Calculated properties

Task: estimate the r2SCAN+rVV10 result for Na2Nb5O9 (space group P4/mmm) (no spin).
Answer: E<sub>f</sub> -2.54 eV atom⁻¹

Task: estimate the B3LYP result for monoclinic Zn<sub>16</sub>O<sub>15</sub>N (space group No. 8) (remark: the magnetic order is undecided).
Answer: net spin moment 0.00 Bohr magnetons per atom

Task: estimate the RPA, on RPBE's structures result for the (010) surface of ScNiAl2 (space group Cmcm).
Answer: E<sub>ads</sub>(H) from the RPA -0.45 eV, E<sub>ads</sub>^RPA(CO) -1.36 eV and RPA adsorption energy of H relative to that of CO 0.91 eV

Q: What does r2SCAN+U give for rhombohedral calcium manganese zirconium oxide (CaMnZr<sub>2</sub>O<sub>6</sub>) (space group No. 146)?
A: The B<sub>0</sub> is 145 GPa.

Q: What does DFT (r2SCAN) give for monoclinic lead titanium oxide (PbTi<sub>9</sub>O<sub>20</sub>) (space group No. 12)?
A: The modulus of rigidity is 90 GPa and the Young's modulus (Y) is 229 GPa.

Task: estimate the derived from a search for surface states (r2SCAN) result for orthorhombic Sr(N<sub>3</sub>)<sub>2</sub> (space group No. 70).
Answer: fraction of the bulk semilocal band gap retained at the surface 95 %

Task: estimate the G0W0 with spin-orbit coupling result for chalcopyrite CaGeN<sub>2</sub>.
Answer: theoretical energy gap 4.33 eV

As measured, LaCu3Cr4O12 (Im-3) has an ordered moment of 1.6 μB (for Cr, 5 K, neutron powder diffraction).
Q: What does r2SCAN+U give for quadruple perovskite LaCu<sub>3</sub>Cr<sub>4</sub>O<sub>12</sub>?
A: The largest atomic magnetic moment is 2.22 μB, the μ_0M_s is 0.00 T and the energy advantage of parallel spin alignment over the best alternative arrangement is -96 meV per magnetic atom.

Q: What does DFT (r2SCAN) give for the (100) surface of Pd6Ag2S (space group Fm-3m)?
A: The surface energy σ is 1.27 J m⁻².

Q: What does DFT (r2SCAN) give for monoclinic niobium vanadium carbide (Nb<sub>2</sub>VC<sub>2</sub>) (space group No. 12)?
A: The E<sub>f</sub> is -0.61 eV atom⁻¹.

Task: estimate the r2SCAN+rVV10 result for a (001)-oriented surface of tetragonal magnesium cadmium telluride (MgCdTe<sub>2</sub>) (space group No. 115).
Answer: surface energy σ 0.46 J m⁻²

Task: estimate the DFT (r2SCAN) result for FeSc17Ir6O36 (space group P1) (remark: the magnetic order is undecided).
Answer: net spin moment 0.08 Bohr magnetons per atom

Task: estimate the r2SCAN+rVV10 result for a (001)-oriented surface of monoclinic rubidium copper telluride (RbCuTe<sub>3</sub>) (space group No. 14).
Answer: surface energy σ 0.19 J m⁻²

Q: What does PET-MAD, on structures that it relaxed and DFT didn't give for a (110)-oriented surface of tetragonal cerium technetium phosphide (CeTc<sub>4</sub>P<sub>2</sub>) (space group No. 136) (remark: on the Tc side of (110))?
A: The energy barrier for dissociating gaseous H<sub>2</sub> on the surface from a machine learning force field (MLFF), with structures optimised by the same model is 0.00 eV.

Q: What does hybrid DFT (HSE06) give for rhombohedral KBO<sub>2</sub> (space group No. 167)?
A: The theoretical E<sub>g</sub> (direct) is 6.13 eV.

Q: What does r2SCAN+rVV10 give for the (001) surface of BaLaCuTe3 (space group Cmcm) (remark: perhaps lowered by a distortion)?
A: The surface energy σ is 0.58 J m⁻².